{"formula": "orthorhombic SnCuAg₂", "sg": "Pmn2₁", "case": "-1% biaxial strain in the (001) plane", "xc": "PET-MAD-S 1.6 (machine-learned potential)", "E_strain [meV atom⁻¹]": 0.985, "half-trace of the in-plane stress tensor (compression negative) [GPa]": -0.920}
{"formula": "hexagonal manganese telluride (MnTe)", "sg": "P6₃/mmc", "xc": "MACE-MPA-0 (machine-learned potential)", "atomic volume [Å3/atom]": 23.9, "measured": "MnTe (Fm-3m): volume 26.73 Å³/atom (diffraction)"}
{"formula": "antiperovskite Sr3SnO", "sg": "Pm-3m", "xc": "DFT (PBEsol)", "enthalpy of formation [eV/atom]": -1.59}
{"formula": "Zn5SSe3Te", "sg": "Imm2", "case": "-1.5% biaxial strain in the (001) plane", "xc": "Stillinger-Weber (force field)", "E_strain [meV atom⁻¹]": 3.834, "half-trace of the in-plane stress tensor (compression negative) [GPa]": -1.746}